Relaxed structures from a DFT study of wurtzite CdSe (P63mc) with Br on 1.39% of the Se sites (2.4×10²⁰ cm⁻³); periodic array of neutral dopants, at the undoped r2SCAN+rVV10 lattice

They can include metastable forms, forms that only their symmetry keeps from distorting, and reference structures, such as a clean host or a free molecule. Many lattices were held, and may come from another functional.

A doped cell (1 Br, 72 Cd and 71 Se atoms), relaxed in r2SCAN on the undoped crystal's lattice:
144
Lattice="0 14.9521 0 -12.9489 7.476 0 0 0 21.1292" pbc="T T T"
Se -4.326 2.524 2.63
Br 0 2.492 2.644
Se -6.489 6.238 2.645
Se -2.19 6.222 2.63
Se -8.623 10 2.63
Se -4.316 9.968 2.635
Se 0 9.952 2.645
Se -10.758 13.698 2.63
Se -6.46 13.714 2.645
Se -2.135 13.682 2.63
Se -8.633 17.444 2.635
Se -10.814 21.158 2.63
Cd -6.469 8.73 3.527
Cd -2.168 8.723 3.527
Cd -4.312 12.451 3.527
Cd -10.781 16.199 3.527
Cd -6.48 16.206 3.527
Cd -8.637 19.927 3.527
Cd -4.348 5.002 3.56
Cd 0 5.21 3.6
Cd -10.595 8.609 3.6
Cd 0 12.423 3.56
Cd -8.601 12.479 3.56
Cd -2.354 16.085 3.6
Se -2.158 1.246 6.193
Se -8.633 4.985 6.169
Se -4.317 4.985 6.188
Se 0 4.983 6.193
Se -10.791 8.722 6.193
Se -6.476 8.722 6.169
Se -2.158 8.721 6.169
Se -8.632 12.461 6.188
Se -4.316 12.461 6.169
Se 0 12.459 6.188
Se -10.791 16.197 6.169
Se -6.473 16.198 6.169
Cd 0 2.492 7.066
Cd -6.479 6.233 7.061
Cd -2.17 6.241 7.073
Cd -8.617 9.972 7.073
Cd -4.316 9.968 7.054
Cd 0 9.962 7.061
Cd -10.779 13.717 7.073
Cd -6.469 13.709 7.061
Cd -2.162 13.69 7.073
Cd -8.633 17.444 7.054
Cd -4.332 17.448 7.073
Cd -10.787 21.166 7.073
Se -4.313 2.49 9.707
Se 0 2.492 9.696
Se -10.79 6.234 9.707
Se -6.475 6.231 9.699
Se -2.155 6.229 9.707
Se -8.635 9.966 9.707
Se -4.316 9.968 9.693
Se 0 9.967 9.699
Se -10.794 13.705 9.707
Se -6.473 13.707 9.699
Se -2.158 13.71 9.707
Se -8.633 17.444 9.693
Cd -2.154 1.248 10.588
Cd -4.318 4.985 10.576
Cd 0 4.98 10.588
Cd -10.795 8.724 10.588
Cd -6.472 8.723 10.576
Cd -2.16 8.724 10.576
Cd -8.631 12.461 10.576
Cd -4.317 12.457 10.576
Cd 0 12.458 10.576
Cd -10.789 16.2 10.576
Cd -6.477 16.199 10.576
Cd -8.632 19.933 10.576
Se -2.154 1.248 13.229
Se -8.634 4.984 13.216
Se -4.316 4.984 13.219
Se 0 4.98 13.229
Se -10.795 8.724 13.229
Se -6.475 8.723 13.216
Se -2.159 8.721 13.216
Se -8.633 12.46 13.219
Se -4.315 12.46 13.216
Se 0 12.461 13.219
Se -10.79 16.197 13.216
Se -6.474 16.199 13.216
Cd -4.318 2.492 14.088
Cd 0 2.492 14.111
Cd -10.79 6.229 14.088
Cd -6.475 6.231 14.081
Cd -2.159 6.231 14.088
Cd -8.631 9.968 14.088
Cd -4.316 9.968 14.083
Cd 0 9.967 14.081
Cd -10.79 13.707 14.088
Cd -6.473 13.707 14.081
Cd -2.159 13.705 14.088
Cd -8.633 17.444 14.083
Se -4.318 2.493 16.736
Se -6.478 6.232 16.727
Se -2.16 6.232 16.736
Se -8.63 9.969 16.736
Se -4.316 9.968 16.729
Se 0 9.964 16.727
Se -10.789 13.708 16.736
Se -6.471 13.708 16.727
Se -2.159 13.704 16.736
Se -8.633 17.444 16.729
Se -10.79 21.18 16.736
Se 0 2.492 16.764
Cd -8.63 4.981 17.595
Cd -4.322 4.987 17.588
Cd 0 4.998 17.598
Cd -10.779 8.715 17.598
Cd -6.471 8.721 17.595
Cd -2.159 8.726 17.595
Cd -8.627 12.463 17.588
Cd -4.319 12.457 17.595
Cd 0 12.453 17.588
Cd -10.789 16.202 17.595
Cd -6.478 16.197 17.595
Cd -2.17 16.191 17.598
Se -8.629 4.983 20.246
Se -4.326 4.99 20.241
Se -6.472 8.719 20.246
Se -2.157 8.726 20.246
Se 0 12.449 20.241
Se -8.623 12.466 20.241
Se -4.32 12.459 20.246
Se -10.792 16.202 20.246
Se -6.477 16.195 20.246
Se 0 5.017 20.267
Se -10.762 8.705 20.267
Se -2.187 16.181 20.267
Cd 0 2.492 20.87
Cd -4.341 2.51 21.107
Cd -6.48 6.233 21.126
Cd -2.186 6.242 21.107
Cd -8.608 9.986 21.107
Cd -4.316 9.968 21.112
Cd 0 9.961 21.126
Cd -10.763 13.718 21.107
Cd -6.469 13.709 21.126
Cd -2.154 13.676 21.107
Cd -8.633 17.444 21.112
Cd -10.794 21.152 21.107
